thortveitite-type Mn2P2O7
functional: r²SCAN
spin moment of manganese: 4.22 Bohr magnetons

perovskite RbMnF3 (Pm-3m, cubic)
functional: BLYP
spin moment of manganese: 4.19 Bohr magnetons

MnI2 (P-3m1)
functional: GGA-PBEsol
spin moment of manganese: 4.34 Bohr magnetons
experiment: ordered moment 4.6 μB (CdI2 type, for Mn, helimagnetic phase)

L21 Ru2MnSi
functional: r2SCANh
spin moment of manganese: 3.55 Bohr magnetons

MnPd (Pm-3m, cubic)
functional: r2SCANh
spin moment of manganese: 4.31 Bohr magnetons
experiment: MnPd (CuAuI type, P4/mmm): ordered moment 4.4 μB (for Mn, 298 K, neutron diffraction)

half-Heusler MnNiSb
functional: rev-vdW-DF2
spin moment of manganese: 3.58 Bohr magnetons
spin moment of nickel: 0.29 Bohr magnetons
experiment: ordered moment 3.79 μB (for Mn, 15 K, polarized neutron scattering), ordered moment 0.19 μB (for Ni, at 15 K, by polarised neutron scattering)

spinel MnV2O4
functional: HSE
spin moment of manganese: 4.03 Bohr magnetons
spin moment of vanadium: 1.56 Bohr magnetons
experiment: ordered moment 4.2 μB (for Mn, roughly, at 5 K, by neutron diffraction, on a powder), ordered moment 1.3 μB (for V, roughly, at 5 K, by neutron diffraction, on a powder)

α-MnMoO4 (C2/m, monoclinic)
functional: RPBE
spin moment of manganese: 4.08 Bohr magnetons